DFT results

Q: What does PET-OMat-S (machine-learned potential) give for MgZrO3 (space group I4/mcm, no. 140)?
A: The cell volume per atom is 13 Å³/atom.

Q: What does PBE give for cementite (Fe3C) (space group Pnma, no. 62) (+1% strain applied along the [001] axis)?
A: The length of lattice vector a is 5.041 angstrom, the unit-cell edge length b is 6.719 angstrom, the unit-cell edge length c is 4.547 angstrom, the volumetric mass density is 7.744 g/cm^3, the mean NN distance is 1.991 angstrom and the distance from carbon to the closest atom in its first coordination shell is 1.974 angstrom.
Experiment gives Fe3C (Pnma) a = 5.084, b = 6.747, c = 4.514 Å (180 K, diffraction, on the paper's own axes). Experiment gives unstrained Fe3C (cohenite (cementite), Pnma) a density of 7.68 g/cm³ (calculated from cell, X-ray).

Task: estimate the PBE result for ordered SrTi0.5Zr0.5O3 (space group P4/mmm, no. 123) (in the unit cell of Sr2HfZrO6).
Answer: mean NN distance 2.200 angstrom and ⟨d⟩ from the Ti site to its 6 NNs 2.043 angstrom

Task: estimate the PBE result for HfZrO4 (space group Cmmm) (+0.5% biaxial strain in the (001) plane) (remark: doubtful).
Answer: effective mass of electrons 0.88 m_0

Task: estimate the PBE result for KTlI2 (space group P-3m1, no. 164).
Answer: E_f -1.2 eV/atom

Q: What does PBE give for HfSi4C5 (space group I-4m2, no. 119) (remark: doubtful: the cell is unstable against strain in DFT)?
A: The c11 is 424.0 GPa, the c12 is 27.84 GPa, the c13 is 120.6 GPa, the c33 is 346.1 GPa and the c44 is -12.94 GPa.

Q: What does LDA give for InAs (space group P6_3/mmc, no. 194)?
A: The near-Fermi-level density of states (DOS, window half-width ≈ 0.2 eV) is 0.392 states/eV per atom, the average electron speed at the Fermi level is 8.154 10⁵ m/s and the total energy per atom referenced to the wurtzite (B4) structure is 177.8 meV/atom.

Q: What does MACE-MPA-0 (machine-learned potential) give for Cu2MnPtS4 (space group I-42m, no. 121)?
A: The Voigt–Reuss–Hill shear modulus is 15.08 GPa, the Hill-averaged Young's modulus is 42.18 GPa, the c11 is 80.66 GPa, the c12 is 64.98 GPa, the c13 is 64.62 GPa and the c33 is 74.72 GPa.

Q: What does HSE06@PBE give for Si3C5 (space group P-43m, no. 215) (ε_biax = -2.25% in the (001) plane)?
A: The theoretical band-gap energy is 2.0 eV.

Q: What does r2SCAN give for CaLiBi (space group P4/nmm, no. 129)?
A: The E_f is -0.9 eV/atom.

Q: What does r2SCAN give for GaIn2AsSb2 (space group Imm2, no. 44)?
A: The E_f is -0.3 eV/atom.

Task: estimate the PBE0@PBE result for CdZn2Se3 (space group P3m1, no. 156) (+1.5% strain applied along the [11-20] axis).
Answer: theoretical band-gap energy 2.4 eV